Calculated properties

Compound & Space group & Case & Functional & Remark & Result & lab value \\
\hline
Si-I & - & Sn$_\text{Si}$-H$_\text{i}$ & r2SCAN & - & E$_b$ (> 0 is attractive) for Sn$_\text{Si}$ (q = 0) + H$_\text{i}$ (q = +1) ⇌ (Sn$_\text{Si}$-H$_\text{i}$) (q = +1) 0.00 eV; E$_b$ (> 0 is attractive) for Sn$_\text{Si}$ (q = 0) + H$_\text{i}$ (q = -1) ⇌ (Sn$_\text{Si}$-H$_\text{i}$) (q = -1) 0.23 eV & - \\
Rh$_4$Sc$_3$Ca & R-3m, no. 166 & (0001) facet, terminated by a half layer of Ca, with Rh beneath & r2SCAN & - & surface energy per unit area 1.43 J/m^2 & - \\
Na$_2$N$_2$H$_{18}$B$_{12}$ & P-3m1, no. 164 & (01-11) facet, terminated by a half layer of H, with a half layer of H and H$_2$B beneath & r²SCAN+rVV10 & - & filled surface-state level above E$_v$ 0.11 eV; isotropic surface stress f (tensile positive) 0.0 N/m & - \\
Al$_2$Cs$_2$As$_2$O$_7$ & Imm2, no. 44 & (010) facet, Cs$_2$O-terminated, with AlO beneath and, on the other side, AlO-terminated, with As beneath & r2SCAN & - & γ$_{avg}$ 0.83 J/m^2; filled surface-state level above E$_v$ 0.55 eV; mean tensile surface stress τ (in-plane average) -0.1 N/m & - \\
CaBa$_2$Te$_3$ & P-3m1, no. 164 & self-trapped hole (STH) & r²SCAN+rVV10 & no self-trapped carrier was found & self-trapping energy 0.00 eV & - \\
ullmannite-type IrSbSe & P213 & interstitial H & r²SCAN with HSE06 band edges & - & zero-phonon line (ZPL) for hole capture at q = -1 1.21 eV; structural relaxation energy after a defect of charge -1 captures a hole 0.36 eV; mean phonon energy ħω for hole capture at q = -1 124 meV; classical NMP hole-capture barrier (initial charge state -1) 0.51 eV; peak emission energy E$_{em}$ for hole capture at charge -1 (if radiative) 0.85 eV; PL FWHM (300 K, hole capture, initial charge -1) 0.50 eV & - \\
GaAlO3 & C2/m & random alloy & HSE06 & - & calculated E$_g$ (with SOC) 5.16 eV; calculated direct band gap 5.36 eV; calculated bandgap bowing coefficient b 0.91 eV & GaAlO3 (alloy, R-3c): band gap 6.45 eV (film, XPS energy-loss onset) \\
baddeleyite (ZrO$_2$) & - & F$_\text{O}$-V$_\text{Zr}$ & r2SCAN & the host may rearrange around F_O–v_Zr(+1); F_O–v_Zr can rearrange into a lower defect; the host may rearrange around v_Zr(0); v_Zr can rearrange into a lower defect & E$_b$ (> 0 is attractive) for F$_\text{O}$ (q = +1) + V$_\text{Zr}$ (q = 0) ⇌ (F$_\text{O}$-V$_\text{Zr}$) (q = +1) 0.41 eV & - \\
AuSiTe & C2/m & - & r²SCAN+rVV10 & - & out-of-plane distance between a layer's outermost nuclei 5.69 Å; repeat distance per layer in the bulk 7.86 Å; shortest interlayer contact distance d$_{min}$ 3.74 Å & - \\
Be$_2$MgS$_3$ & Cc, no. 9 & V$_\text{Mg}$ & r²SCAN with HSE06 band edges & further charges may be stable & (2+/0) thermodynamic transition level above the valence band edge 0.81 eV; (2+/0) thermodynamic transition level below the conduction band edge 3.30 eV; (1-/2-) thermodynamic transition level above the valence band edge 2.09 eV; (1-/2-) thermodynamic transition level below the conduction band edge 2.02 eV & - \\
diopside (MgCaSi$_2$O$_6$) & C2/c, no. 15 & Pr$_\text{Ca}$, defect formation energy minimized over growth conditions & r²SCAN with HSE06 band edges & - & formation energy at the VBM for charge state +1 -4.00 eV & - \\
double perovskite GdSr$_2$SbO$_6$ & - & (10-1) facet, O-terminated, with O and O beneath, from the bulk band edges & r2SCAN & - & VBM depth below vacuum 6.03 eV & - \\
Lu$_2$Ge$_2$O$_7$ & P-1, no. 2 & V$_\text{Lu}$, crystallographic site 2i, (x, y, z) = (0.23, 0.45, 0.24) & r²SCAN with HSE06 band edges & further charges may be stable & zero-phonon transition energy for electron capture by the q = -2 defect 2.81 eV; lattice relaxation energy for electron capture by the -2 charge state 1.19 eV; mean energy of the phonons coupled to electron capture by a center of charge -2 55 meV; HR factor S, lower limit (e⁻ capture, charge state -2) 21.6; classical barrier for nonradiative electron capture in the -2 charge state 0.56 eV; peak photon energy emitted if electron capture by the -2 charge state is radiative 1.63 eV & - \\
MgO$_2$ & Pa-3, no. 205 & - & r2SCAN & - & calculated band gap 4.69 eV & MgO2 (Pa-3): optical gap 4.41 eV (nanostructure, UV-Vis absorption) \\
Sn$_2$Y$_2$La$_2$O & I4/mmm, no. 139 & (101) facet, La-terminated, with Sn beneath & r2SCAN & - & E$_{vac}$ − E$_F$ 2.62 eV & - \\
cubic antiperovskite AlLa$_3$N & - & (111) facet, terminated by a half layer of N, with La$_3$Al beneath & r²SCAN+rVV10 & - & isotropic surface stress f (tensile positive) 0.7 N/m & - \\